First-principles data

Nb1 O5 V1 (space group Pnma) / PBE+U / cell volume per atom 17.3 Å3/atom
2H-WSe₂, +1% uniaxial strain along [1-100] / GFN1-xTB (tight binding) / cell volume per atom 19.0 Å3/atom [experiment: unstrained WSe2 (P63/mmc): volume 20.26 Å³/atom (diffraction)]
C5 V3 W2 (space group I-4m2) / PET-MAD-S 1.6 (machine-learned potential) / cell volume per atom 12.0 Å3/atom
low cristobalite (SiO₂), +2.4% biaxial strain in the (001) plane / PBE / cell volume per atom 16.2 Å3/atom [experiment: unstrained SiO2 (P41212): volume 14.35 Å³/atom (diffraction)]